First-principles data

At the PBEsol+DMFT level, Co4Cu5Ni (P2/m, #10) (keeping the Co4Pt5Ni lattice) shows a largest lasting moment of a d shell in the paramagnet of 1.552 μB, a largest instantaneous moment of a d shell of 1.832 μB and a mass enhancement of the quasiparticles of 5.815.
According to r2SCAN, Hg2SSe (P3m1) has an energy of formation of -0.21 eV/atom.
At the r2SCAN level, WMo3N4 (C2/m, #12) shows a volume of 10.1 Å³/atom.
At the PET-OMat-S+D3(BJ) (machine-learned potential) level, CsAlAsH (P3m1) (+0.8% biaxial strain in the (0001) plane) shows an energy relative to the unstrained cell of 0.786 meV/atom and a mean in-plane stress, positive in tension of 0.630 GPa.
At the MS1 level, ZrTi6Sn4 (R-3m, #166) (+2% equibiaxial strain in (0001)) shows a density of states within about 0.4 eV of the Fermi level of 1.016 states/eV per atom.
According to r2SCAN, Ga2BP2As (I-4m2, #119) (keeping the Al2BP2As lattice) has an elastic constant C33 of 184.5 GPa, an elastic constant C44 of 77.53 GPa, a Poisson's ratio (Hill average) of 0.215, a longitudinal speed of sound in a polycrystal of 6.489 km/s, a transverse speed of sound in a polycrystal of 3.910 km/s and an elastic Debye temperature of 490.5 K.
According to r2SCAN, LaY2Co4Pb2 (C2/m, #12) (keeping the LaY2Co4Ga2 lattice) has a computed band gap of 0.00 eV.
According to HSE06, Cr3Mo3Sn2 (R-3, #148) (keeping the V3Mo3Sn2 lattice) has a density of states within about 0.4 eV of the Fermi level of 0.571 states/eV per atom.
According to TASK, BaRhO6I (P312, #149) (under 15 GPa pressure) has a mean electron mass of 1.39 m_e.
At the PBEsol+DMFT level, TaNbMn2Ni4 (P4/mmm) (+0.5% uniaxial strain along [001]) shows a largest lasting moment of a d shell in the paramagnet of 2.129 μB and a largest instantaneous moment of a d shell of 2.752 μB.
According to PBEsol0, BaSrSn2Cl12 (R-3m, #166) has a computed smallest direct gap of 4.387 eV.
According to HSE06, CaAg6Ga2 (P4/mmm) (remark: doubtful: the k-mesh, or the interpolation on it, may be too coarse) has a density of states within about 0.2 eV of the Fermi level of 0.252 states/eV per atom.
According to PBEsol, IrAlO4 (I4_1md, #109) has a density of states within about 0.4 eV of the Fermi level of 0.334 states/eV per atom.
According to LDA, BiGaSeO6 (P312, #149) has an energy of formation of -1.45 eV/atom.
According to HSE06+D3, BSe (R-3m) (at 2 GPa) has a lattice constant a of 3.217 Å, a lattice constant c of 20.61 Å, a density of 4.845 g/cm³, a mean distance to the nearest neighbour of 1.873 Å, a shortest distance from Se to its first shell of neighbours of 2.068 Å and a longest distance from Se to its first shell of neighbours of 2.068 Å.
At the r2SCAN level, NbPt5Zn2 (I4/mmm, #139) (-3% (001) biaxial strain, out-of-plane dimension fixed) shows a density of states within about 0.2 eV of the Fermi level of 0.355 states/eV per atom, an energy relative to the unstrained cell of 47.11 meV/atom and a mean in-plane stress, positive in tension of -18.14 GPa.
At the r2SCAN level, Ru7Co (Fm-3m) (remark: doubtful) shows an elastic Debye temperature of 570.4 K.
At the r2SCAN+D3(BJ) level, MoReTe4 (P21/m) shows an energy of formation of -0.14 eV/atom.
At the SevenNet-l3i5 (machine-learned potential) level, Cu3AuPd6 (C2, #5) shows a volume of 14.8 Å³/atom.
At the MACE-MPA-0 (machine-learned potential) level, RbZn4As3 (P4/mmm, #123) (-0.5% equibiaxial strain in (001)) shows an energy relative to the unstrained cell of 0.237 meV/atom and a mean in-plane stress, positive in tension of -0.328 GPa.
According to BEEF-vdW, Ti6PdSn (P3, #143) (remark: doubtful: it includes the strain energy of another functional's geometry) has an energy of formation of -0.30 eV/atom.
At the r2SCAN level, LuHf2NbO8 (I-4m2) shows an energy of formation of -3.31 eV/atom.
According to r2SCAN, DyRu2Si2 (I4/mmm, #139) has a volume of 16.6 Å³/atom. In the lab, it shows a volume of 16.04 Å³/atom (diffraction).
According to MACE-MPA-0 (machine-learned potential), CoPt3Ni2Ti3 (Imm2, #44) has a volume of 14.8 Å³/atom.